formula	symmetry	case	measured	method	result
Pr2InGe2	P4/mbm	-	-	PBEsol	heat of formation -0.72 eV/atom
HfSnS4	No. 156	S-site Cl (site 3 of 4), 1 in every 16 substituted	-	r2SCAN+D3(BJ)	lattice parameter a 3.631 Å; unit-cell edge length c 11.88 Å; average distance from the dopant site to its 3 nearest neighbors 2.653 Å; relative change in volume per atom -0.593 %
Zn2SiGeP4	No. 82	-	-	LDA	heat of formation -0.28 eV/atom
RuCuAl4	I422	(100) surface, 12.0 Å film	-	vdW-DF-cx	work function φ 4.26 eV
In5Sn	C2/m	-	-	PBEsol	heat of formation 0.00 eV/atom
TaNb3N4O4	No. 8	-	-	MACE-MPA-0+D3(BJ) (machine-learned potential)	shear modulus (VRH average) 54.21 GPa; Hill Young's modulus EH 148.8 GPa; ω_max(Γ) of the simulation cell 896.2 cm^-1; E_mix (ref. TaNO and NbNO, both C2/m) -2.705 meV per atom; νH 0.373; longitudinal acoustic velocity (polycrystalline average) 6.795 km/s
InBr	No. 63	Br-site S, x_S = 8.33%	undoped InBr (Cmcm): band gap = 2.13 eV (single crystal, 2 K, wavelength-modulated absorption)	LDA	calculated largest gap near EF 0.513 eV; calculated E_LUMO − E_HOMO 0.000 eV
chalcopyrite MgSiP2	-	-	band gap = 2.03 eV (chalcopyrite, 298 K, pseudodirect, E perpendicular to c, photoconductivity)	optB88-vdW	calculated VBM–CBM gap 1.45 eV